DFT results

Q: What does PW91 give for Ti2VCN2 in C2/m?
A: The DOS within ~0.4 eV of E_F is 0.438 states/eV per atom.

Q: What does revPBE give for ScNbFe4 in P-6m2 (at 5 GPa)?
A: The DOS within ~0.4 eV of E_F is 1.018 states/eV per atom, the spin polarisation near the Fermi level is -3.24 % and the maximum spin magnetic moment on a single atom is 1.736 μ_B.

Task: estimate the DFT-LDA result for L10 PtMn (+3% shear strain between [100] and [001]).
Answer: DOS within ~0.4 eV of E_F 0.670 states/eV per atom and maximum spin magnetic moment on a single atom 3.416 μ_B
In the lab, unstrained PtMn (P4/mmm) shows an ordered moment of 4.3 μB (for Mn, neutron diffraction).

Q: What does PBE+D3(BJ) give for Sn2S3Se in P-6m2?
A: The DOS within ~0.4 eV of E_F is 0.349 states/eV per atom.

Task: estimate the rev-vdW-DF2 result for TaReSe4 in P-3m1 (at 6 GPa).
Answer: DOS within ~0.4 eV of E_F 0.729 states/eV per atom

Q: What does DFT (PBE) give for Zr3TiN2 in Pm?
A: The DOS within ~0.4 eV of E_F is 0.536 states/eV per atom.

Q: What does DFT (PBEsol) give for KW2O4 in Fd-3m (at 3 GPa)?
A: The DOS within ~0.4 eV of E_F is 1.085 states/eV per atom.

Task: estimate the DFT-LDA result for InB2P3 in P-6m2.
Answer: DOS within ~0.4 eV of E_F 0.296 states/eV per atom

Task: estimate the SCAN result for Mg10AlBi in C2 (remark: doubtful: the k-mesh, or the interpolation on it, may be too coarse).
Answer: DOS within ~0.4 eV of E_F 0.417 states/eV per atom

Task: estimate the DFT (PBEsol) result for InCu3O2 in Cmme.
Answer: DOS within ~0.4 eV of E_F 0.267 states/eV per atom

Task: estimate the rev-vdW-DF2 result for ordered WSe1.25Te0.75 in P3m1.
Answer: DOS within ~0.4 eV of E_F 0.425 states/eV per atom

Task: estimate the DFT (PBE) result for Cd5ZnO6 in Amm2.
Answer: DOS within ~0.4 eV of E_F 0.032 states/eV per atom

Q: What does PBE+D3(BJ) give for Sc6TeSe5 in P3m1?
A: The DOS within ~0.4 eV of E_F is 0.518 states/eV per atom.

Q: What does r2SCAN meta-GGA give for FePdOSe in Pm?
A: The DOS within ~0.4 eV of E_F is 0.659 states/eV per atom.

Q: What does r2SCAN meta-GGA give for LiFe6Ga4 in R-3m?
A: The DOS within ~0.4 eV of E_F is 0.502 states/eV per atom, the spin polarisation near the Fermi level is -33.73 % and the maximum spin magnetic moment on a single atom is 2.408 μ_B.

Q: What does DFT-LDA give for hexagonal FeGe in P6/mmm (spins alternating (0001) planes)?
A: The DOS within ~0.4 eV of E_F is 0.754 states/eV per atom, the maximum spin magnetic moment on a single atom is 1.469 μ_B and the total energy with respect to the ferromagnetically initialised solution is -14.43 meV per Fe atom.
In the lab, FeGe (P6/mmm) shows an ordered moment of 1.6 μB (single crystal, for Fe, 4.2 K, single-crystal neutron diffraction).

Q: What does PBE+D3(BJ) give for CuO in P63/mmc (+1% biaxial strain in the (0001) plane) (remark: doubtful)?
A: The DOS within ~0.4 eV of E_F is 0.982 states/eV per atom.

Q: What does DFT (PBE) give for TaW4GeSi9 in I4mm?
A: The DOS within ~0.4 eV of E_F is 0.198 states/eV per atom.

Task: estimate the DFT (PBEsol) result for Be2Os in P63/mmc (on the lattice of Be2Fe).
Answer: DOS within ~0.4 eV of E_F 0.421 states/eV per atom

Q: What does revPBE give for Ti2SiGe3 in C2221?
A: The DOS within ~0.4 eV of E_F is 0.362 states/eV per atom.

Task: estimate the vdW-DF-cx result for Zr3Sc5Si8 in C2.
Answer: DOS within ~0.4 eV of E_F 0.487 states/eV per atom

Task: estimate the DFT (PBE) result for HfNb5Ti4Si6 in Amm2 (on the lattice of HfZr5Ti4Si6).
Answer: DOS within ~0.4 eV of E_F 0.908 states/eV per atom

Task: estimate the r2SCAN meta-GGA result for PbRu3O8 in Cmmm (-1.5% biaxial strain in the (001) plane, other dimensions held).
Answer: DOS within ~0.4 eV of E_F 0.558 states/eV per atom

Q: What does BLYP give for Hf3Al3C5 in P63/mmc?
A: The DOS within ~0.4 eV of E_F is 0.082 states/eV per atom.

Q: What does DFT (PBE) give for Ta3Al3C5 in P63/mmc (on the lattice of Zr3Al3C5)?
A: The DOS within ~0.4 eV of E_F is 0.299 states/eV per atom.

Q: What does DFT (PBEsol) give for MgNd in P4/mmm?
A: The DOS within ~0.4 eV of E_F is 3.542 states/eV per atom and the maximum spin magnetic moment on a single atom is 3.253 μ_B.
Measurements on MgNd (Pm-3m) find an ordered moment of 2.56 μB (for Nd, give or take 0.1, at 1.6 K, by neutron diffraction, on a powder).

Task: estimate the DFT (PBEsol) result for HfW3Mo2N6 in P-3m1 (-2% biaxial strain in the (0001) plane).
Answer: DOS within ~0.4 eV of E_F 0.389 states/eV per atom, strain energy 19.13 meV/atom and direction-averaged in-plane stress σ_ip (positive for tension) -14.99 GPa

Q: What does DFT (PBEsol) give for C5Si7 in Cm?
A: The DOS within ~0.4 eV of E_F is 0.098 states/eV per atom.

Q: What does PBE+D3(BJ) give for Td-WTe2 (-2% uniaxial strain along [010])?
A: The DOS within ~0.4 eV of E_F is 0.267 states/eV per atom, the strain energy is 4.838 meV/atom and the stress along the uniaxial loading direction (positive for tension) is -3.067 GPa.

Task: estimate the WC result for CaCdPt5Zn5 in P3m1.
Answer: DOS within ~0.4 eV of E_F 0.413 states/eV per atom

Task: estimate the DFT (PBE) result for ordered PtS0.5Se1.5 in P-3m1 (P-3m1 order with 25% unlike pairs).
Answer: DOS within ~0.4 eV of E_F 0.232 states/eV per atom

Task: estimate the DFT-LDA result for yavapaiite-type BaMoP2O8 (+2% uniaxial strain along [001], other dimensions held) (remark: doubtful).
Answer: DOS within ~0.4 eV of E_F 0.259 states/eV per atom and spin polarisation near the Fermi level 89.58 %